Simulation summary

We ran r2SCAN+D3(BJ) on a freestanding sheet of ordered W0.5Mo0.5Se2 (space group C2/m, No. 12) (1L) and found that its average nearest-neighbor distance ⟨dNN⟩ is 2.528 Å, its vertical distance between the top and bottom atoms is 3.326 Å, its unit cell dimension a is 3.304 Å and its length of lattice vector b is 5.725 Å.
When a sheet of WVSeS3 is calculated with PBEsol, the E_f is -0.85 eV per atom.
We ran PBE on a freestanding sheet of GaIn5Se6 and found that its electron affinity is 4.02 eV.
We ran PBE on ordered Hf0.5Zr0.5O2 (space group Pc, No. 7) and found that its unit cell dimension a is 5.166 Å, its length of lattice vector b is 5.217 Å and its unit cell dimension c is 5.351 Å.
When the Al2Cu2Pt (001) surface (space group C2/m, No. 12) (thickness t = 4.5 Å) is calculated with PET-OMat-S (machine-learned potential), the surface energy γ is 1.54 J m-2.
We ran PBEsol on the (11-20) surface of Ge2SiC (space group P3m1) (5.3 Å film) and found that its DOS near EF (about ±0.2 eV) is 0.518 states/eV per atom.
We ran r2SCAN on neutral V_Ta (6-fold site) in Al2Ta3Zr3C4 (space group P-3m1, No. 164) (supercell size: 36 atoms) and found that its mean radial shift ⟨Δr⟩ of the defect's first neighbours (negative if inward) is 0.110 Å and its maximum atomic displacement in the host lattice is 0.113 Å.
We ran r2SCAN+D3(BJ) on the AgMg2 (001) surface (space group I4/mmm, No. 139) (thickness t = 15.1 Å) (remark: doubtful: the k-mesh, or the interpolation on it, may be too coarse) and found that its DOS near EF (about ±0.2 eV) is 0.245 states/eV per atom.
When Sb_Ge in SnCa2Ge2 (space group P4/mbm, No. 127) (25% Sb doping) is calculated with r2SCAN, the unit cell dimension a is 7.618 Å, the unit cell dimension c is 4.475 Å, the d_avg (doped site to nearest atom) is 2.663 Å and the atomic volume change ΔΩ/Ω0 is 5.822 %.
We ran PBEsol on Cs2KTeH (space group P4/mmm) and found that its calculated E_gap is 1.55 eV.
We ran PBEsol on the CaF2-type Ga2Pt (110) surface (thickness t = 4.2 Å) and found that its calculated E_gap is 0.00 eV. Measurements on bulk Ga2Pt (CaF2 type, Fm-3m) find a band gap of 0 eV (a metal, no gap).
When Sb substituting for Te (next to 1 Li, 2 Sc and 1 Te) in LiScTe4 (space group P21/c) (1 in 16) is calculated with PBEsol, the unit cell dimension a is 6.908 Å, the length of lattice vector b is 6.974 Å, the unit cell dimension c is 6.955 Å, the mean dopant-site bond length (CN = 4) is 2.904 Å and the atomic volume change ΔΩ/Ω0 is 0.002 %.
When the GeSn2N4 (010) surface (space group P21/m, No. 11) (thickness t = 8.3 Å) is calculated with HSE06, the calculated minimum direct band gap is 1.077 eV.
We ran PBEsol on a freestanding sheet of ordered AlTa0.25Nb0.75Te4 and found that its work function is 4.93 eV.
We ran PBEsol on VHfLi2O4 (space group P4/mmm, No. 123) and found that its E_f is -2.56 eV per atom.
When neutral S_Pb in galena (lead sulfide) (space group Fm-3m, No. 225) (supercell size: 32 atoms) is calculated with r2SCAN+rVV10, the largest local spin magnetic moment μ_spin is 0.589 μ_B.
We ran r2SCAN+D3(BJ) on a sheet of InGaSe2 (space group P-3m1) (3 layers) (remark: doubtful) and found that its valence band maximum below the vacuum level is 5.83 eV.
We ran PBE on the B2 PdAl (110) surface (space group Pm-3m, No. 221) (thickness t = 4.3 Å) and found that its DOS near EF (about ±0.2 eV) is 0.433 states/eV per atom.
We ran r2SCAN+D3(BJ)-ATM on neutral Ta_Sc in wolframite-type scandium tantalate (vs. pure elements, 24 atoms/cell) (remark: doubtful: it includes the strain energy of another functional's geometry) and found that its formation energy is 4.94 eV.
When the (11-20) surface of MgZnSe2 (space group P3m1) (6.2 Å film) is calculated with PBEsol, the valence band maximum below the vacuum level is 5.96 eV.
When Pd_Ru (site 4 of 5) in RhRu9 (space group P-6m2, No. 187) (2.78% Pd doping) is calculated with r2SCAN, the unit cell dimension a is 2.708 Å, the unit cell dimension c is 21.42 Å, the mean dopant-site bond length (CN = 12) is 2.695 Å and the atomic volume change ΔΩ/Ω0 is 0.186 %.
When KNaSbNbO6 (space group F-43m, No. 216) is calculated with RPBE, the me* is 0.33 m_0.
We ran PBE+D3(BJ) on a freestanding sheet of RhAsI (space group P3m1, No. 156) (3L) and found that its DOS near EF (about ±0.2 eV) is 0.566 states/eV per atom.
We ran PBE on Pd_Ni (site 2 of 3) in Al4CuNi3 (space group P4/mmm, No. 123) (1-in-12 replacement) and found that its DOS near EF (about ±0.4 eV) is 0.320 states/eV per atom.
We ran PET-OMat-S (machine-learned potential) on MoTe2 (space group P21/m) (remark: doubtful: it includes the strain energy of another functional's geometry) and found that its E_f is -0.23 eV per atom. Experimentally, MoTe2 (P21/m) has a formation enthalpy of -84 kJ/mol (powder, 298.15 K, quoted from O'Hare and Hope).
We ran r2SCAN on Te_As (site 2 of 2) in Al6As4SbP (space group C222, No. 21) (25% Te doping) and found that its unit cell dimension a is 5.795 Å, its length of lattice vector b is 17.32 Å, its unit cell dimension c is 5.837 Å, its mean dopant-site bond length (CN = 4) is 2.739 Å and its atomic volume change ΔΩ/Ω0 is 4.128 %.
We ran PBE on Ir3Ni (space group Pm-3m, No. 221) and found that its DOS near EF (about ±0.4 eV) is 1.428 states/eV per atom, its spin polarisation near the Fermi level is -4.05 %, its Voigt–Reuss–Hill shear modulus is 152.6 GPa, its Young's modulus (Voigt–Reuss–Hill average) is 391.6 GPa, its maximum zone-centre vibrational frequency of the computational cell is 198.2 cm⁻¹ and its largest local spin magnetic moment μ_spin is 0.657 μ_B.
When the corundum-type indium oxide (0001) surface (space group R-3c, No. 167) (thickness t = 14.6 Å) is calculated with PBEsol, the average nearest-neighbor distance ⟨dNN⟩ is 2.098 Å, the height difference between the highest and lowest nuclei in the film is 12.34 Å and the minimum interatomic distance is 1.993 Å.
We ran PBE on a neutral Zn interstitial in ZnSiN2 (space group P3m1) (36-atom cell, from the pure elements) and found that its formation energy is 5.40 eV.
We ran PET-OMAD-S (machine-learned potential) on the (100) surface of Ge2Si3 (space group C2/m) (9.8 Å film, hydrogen-capped) and found that its surface energy referenced to the bulk and molecular H2 is 0.143 J m-2.
We ran PBE on WC-type MoN (space group P-6m2) and found that its unit cell dimension a is 2.873 Å, its unit cell dimension c is 2.852 Å, its volumetric mass density is 8.954 g/cm^3, its average nearest-neighbor distance ⟨dNN⟩ is 2.188 Å and its minimum interatomic distance is 2.188 Å. As measured, MoN (P-6m2) has a = 2.87, c = 2.81 Å (Bh). As measured, MoN (hexagonal) has a density of 9.18 g/cm³ (theoretical (full) density).
When Pb_Sc in InSc2N3 (space group Immm, No. 71) (1-in-10 replacement) is calculated with r2SCAN (remark: doubtful: it includes the strain energy of another functional's geometry), the substitutional energy is 7.49 eV.